manganese antimonate [P321] | r2SCAN+U | volumetric mass density: 6.13 g/cm³ | energy relative to competing phases: -39 meV atom⁻¹
Cd2AsP3 [Pc] | hybrid DFT (HSE06) | computed band gap Eg: 2.04 eV
FeTi5Te2 [I4/mcm] | DFT (PBE) | volumetric mass density: 6.52 g/cm³ | energy relative to competing phases: 72 meV atom⁻¹ | cohesive energy Ec: 4.94 eV atom⁻¹ | density of states at the Fermi level: 1.18 per eV per atom
ZnLi2S2 [P3m1] | hybrid DFT (HSE06) | computed smallest direct gap: 3.34 eV
Mn2BaGeAs [I4mm] | DFT (r2SCAN) | cell volume per atom: 22.8 Å3/atom
PdCs2I6 [I4/mmm] | r2SCAN+rVV10 | volumetric mass density: 5.16 g/cm³ | energy relative to competing phases: 17 meV atom⁻¹ | cohesive energy Ec: 2.54 eV atom⁻¹
CoMnSi [P-62m], double counting: fixed, kelvin: 600 | PBEsol+DMFT at 600 K with a fixed double counting, paramagnetic | DMFT bandgap Eg in the PM phase: 0.0 eV | largest screened local moment along one axis from paramagnetic DMFT: 2.8 μ_B | largest unscreened (instantaneous) local moment along one axis within DMFT: 3.15 μ_B
PtCs2S2 [Immm] | DFT (PBE) | volumetric mass density: 5.82 g/cm³ | energy relative to competing phases: -46 meV atom⁻¹ | cohesive energy Ec: 3.53 eV atom⁻¹
Li2RhF7 [P42/m] | DFT (r2SCAN) | maximum on-site magnetic moment: 1.01 μ_B | magnetisation μ0M: 0.00 T | FM stabilisation energy against the most favourable competing order: -4 meV per magnetic atom
barium borate [P-1] | DFT (r2SCAN) | volumetric mass density: 4.42 g/cm³ | energy relative to competing phases: 7 meV atom⁻¹ | cohesive energy Ec: 6.58 eV atom⁻¹; vs experiment: BaB2O4 (β, R3c): density = 3.85 g/cm³ (single crystal)
Th4Ni3Pt [Amm2] | DFT (r2SCAN) | ΔHf: -0.60 eV atom⁻¹
AgLi3O2 [Iba2] | DFT (r2SCAN) | ΔHf: -1.49 eV atom⁻¹
LiSr2AuP2 [P-6m2] | r2SCAN+rVV10 | magnetic moment: 0.00 μB/atom
MnNiTeO6 [P42nm] | hybrid DFT (HSE06) | maximum on-site magnetic moment: 2.68 μ_B | magnetisation μ0M: 0.64 T | FM stabilisation energy against the most favourable competing order: 1 meV per magnetic atom
La5LiS8 [I-4] | DFT (r2SCAN) | ΔHf: -2.39 eV atom⁻¹
PtO2 [Pa-3] | DFT (r2SCAN) | first-stage gravimetric O2 release capacity: 4.7 %
V3C2 [Fddd] | DFT (r2SCAN) | cell volume per atom: 10.3 Å3/atom
CuLi5Te3 [Imm2] | DFT (r2SCAN) | magnetic moment: 0.00 μB/atom
Co2CeP2 [I4/mmm] | DFT (r2SCAN) | shear modulus of elasticity: 109 GPa | Young modulus: 258 GPa
PaCaNa2F9 [P4/mmm] | DFT (r2SCAN) | magnetic moment: 0.00 μB/atom
ThGeI6 [P-31c] | r2SCAN+rVV10 | cell volume per atom: 40.8 Å3/atom
Tl2Fe3O11As2 [C2] | DFT (r2SCAN) | ΔHf: -1.33 eV atom⁻¹
Fe2CoNa2O5 [P21] | DFT (r2SCAN) | cell volume per atom: 13.0 Å3/atom
AgPaB2O6 [R-3] | r2SCANh | computed smallest direct gap: 3.65 eV | volumetric mass density: 6.02 g/cm³
NH4F [P63mc] | DFT (PBE) | volumetric mass density: 0.99 g/cm³ | energy relative to competing phases: -47 meV atom⁻¹ | cohesive energy Ec: 3.51 eV atom⁻¹; vs experiment: density = 1.009 g/cm³ (hexagonal)
PrNaK2As2 [P-4m2] | DFT (r2SCAN) | ΔHf: -0.91 eV atom⁻¹
BiPtGd2 [Pm-3m] | DFT (r2SCAN) | maximum on-site magnetic moment: 7.17 μ_B | magnetisation μ0M: 1.69 T | abs((N_↑ − N_↓)/(N_↑ + N_↓)) at EF: 35 % | FM stabilisation energy against the most favourable competing order: 4 meV per magnetic atom
MnSr2I2F4 [I4/mmm] | DFT (r2SCAN) | magnetization μ_0M (r2SCAN): 0.00 T
Fe2Co2Sr4O11 [Immm] | DFT (r2SCAN) | cell volume per atom: 12.0 Å3/atom
NiNa2F4 [Cm] | r2SCAN+rVV10 | cell volume per atom: 12.6 Å3/atom
vanadium borate [C2/c] | DFT (PBE) | maximum on-site magnetic moment: 1.15 μ_B | magnetisation μ0M: 0.18 T | abs((N_↑ − N_↓)/(N_↑ + N_↓)) at EF: 53 % | FM stabilisation energy against the most favourable competing order: 1 meV per magnetic atom; vs experiment: VBO3 (R-3c): saturation moment per atom = 0.362 μB (single crystal, static magnetisation)
LiBe2BO3F2 [P1] | DFT (PBE) | computed smallest direct gap: 5.45 eV